Calculated properties

At the r²SCAN+D3(BJ) level, V3Zn6Al2Ga in C2/m shows an atomic volume of 13.4 Å^3/atom.
According to DFT-PBEsol, Ti₄AlC₂S in P6̄m2 has a theoretical band-gap energy of 0.00 eV.
At the r²SCAN+D3(BJ) level, Zr2Ti2Se7S in Cm shows a largest normal-mode wavenumber at the simulation cell's Brillouin-zone center of 320.9 cm^-1.
At the DFT-HSE06 level, Sb₃AlP₃As in Amm2 shows an electronic density of states near the Fermi level (within about 0.4 eV) of 0.233 states/eV per atom.
At the rVV10 level, Hf2Se3Te in P3m1 shows a formation energy per atom of -1.14 eV atom⁻¹.
At the DFT-r2SCAN level, AcHgO₆I in P312 (biaxial ε_∥ = -1.5%, (0001) plane) shows a theoretical band-gap energy of 2.16 eV.
According to DFT-HSE06, Fr2CsBiH2F4 in I4/mmm has an electron band mass of 1.01 m_e.
According to DFT-r2SCAN, In₂Ga₄PBi₅ in P3m1 has a lowest zone-center optical phonon frequency (negative if imaginary) of 20.19 cm^-1.
At the PBEsol+U level, Rb₂VCl₃F in Immm (+2.4% strain along [001], no Poisson relaxation) (remark: not the ground state) shows a net spin moment of 0.43 μB per atom.
According to DFT-r2SCAN, BaSrCa₂P₂O in I4mm (-1% strain applied along the [001] axis) has a theoretical band-gap energy of 1.12 eV.
According to SevenNet-0 (machine-learned potential), MnPt₂Ni₂ in C2/m has an atomic volume of 13.6 Å^3/atom.
According to DFT-HSE06, Ba₂Rh₂Si₅Ge in Amm2 has an electronic density of states near the Fermi level (within about 0.4 eV) of 0.323 states/eV per atom, a largest normal-mode wavenumber at the simulation cell's Brillouin-zone center of 351.8 cm^-1 and an E_mix (ref. BaRhGe₃ and BaRhSi₃, both I4mm) of -9.288 meV per atom.
According to PET-OMAD-S (machine-learned potential), CdZnSSe in Pm has a formation energy per atom of -0.65 eV atom⁻¹.
At the DFT-HSE06 level, CdZnSeTe in P3m1 shows a theoretical smallest direct gap of 1.088 eV.
According to DFT-r2SCAN, SnGeSi in P3m1 (biaxial ε_∥ = +2%, (0001) plane) (remark: without LO-TO splitting) has a highest Γ-point phonon frequency of 449 cm^-1.
At the GAM level, Cr₆S in P3̄1m shows a formation energy per atom of 0.65 eV atom⁻¹.
At the DFT-PBEsol level, TaNb2W2Mo in Cmmm shows an electronic density of states near the Fermi level (within about 0.2 eV) of 0.657 states/eV per atom, an isotropic shear modulus μ (Hill approximation) of 88.77 GPa, a Young's modulus E in the Hill approximation of 238.0 GPa, a ν_H of 0.341, a polycrystalline P-wave velocity of 5.120 km/s and a transverse wave speed c_T in a polycrystalline solid of 2.516 km/s.
At the DFT-PBEsol level, Bi₂O₂S (bismuth oxysulphide) in Pnnm (at a pressure of 12 GPa) (remark: doubtful) shows a static k value of 58.3.
According to DFT-HSE06, zinc-blende ZnS in F4̄3m has a theoretical smallest direct gap of 3.397 eV. In the lab, it shows a band gap of 3.54 eV (sphalerite, 298 K).
According to DFT-HSE06, GaAlN2 in Pmc21 (-3% biaxial strain in the (001) plane, other dimensions held) has a theoretical smallest direct gap of 4.811 eV, a strain energy E_s of 34.63 meV per atom and an avg. in-plane stress (+ = tension) of -17.91 GPa.
According to DFT-r2SCAN, Nb₃TaMo₄ in P4/mmm has a bulk resistivity at room temperature of 4.9 uOhm cm.
According to r²SCAN+D3(BJ)-ATM, ScOBr (scandium oxide bromide) in C2/m has an atomic volume of 19.8 Å^3/atom. Measurements on ScOBr (Pmmn) find a volume of 20.36 Å³/atom (293 K, diffraction).
At the rVV10 level, HfSn₃S₆Te₂ in P3m1 shows an atomic volume of 25.6 Å^3/atom.
According to DFT-PBEsol, ZnHg₃SSeTe₂ in Cm has an atomic volume of 28.9 Å^3/atom.